Computed values

compound  space group  case  functional  average volume per atom [Å³ per atom]  experimental value
C2HgN2  I-42d  -  HSE06+D3(BJ)  20.3  volume 20.64 Å³/atom (diffraction)
trigonal Ge5Si2C  P3m1, trigonal  -  r2SCAN  19.3  -
alpha-TiPd  -  -  SevenNet-l3i5 (machine-learned potential)  15.8  TiPd (Pm-3m): volume 16.08 Å³/atom (diffraction)
orthorhombic V5Ni  Cmmm, orthorhombic  at 1.5 gigapascals  PBEsol  12.4  -
BaCa2Bi2  P-3m1  -  PBEsol  39.3  -
W6RuCo  Pm-3  -  r2SCAN  15.0  -
trigonal CsTaTeO6  P312, trigonal  -  MACE-MPA-0 (machine-learned potential)  19.3  -
AuGaS2  I-42d  -  PBEsol  20.8  -
tetragonal Cu2GaBS4  I-4, tetragonal  +3% uniaxial deformation along [100]  PBEsol  16.1  -
trigonal Zn4STe3  P3m1, trigonal  -  LDA  25.1  -
hexagonal MgZnIn  P-62m, hexagonal  -  r2SCAN-L  20.2  -
tetragonal Zr2CuAs4  P-4m2, tetragonal  (001) plane strained biaxially by +1.5%  MACE-MPA-0 (machine-learned potential)  18.6  -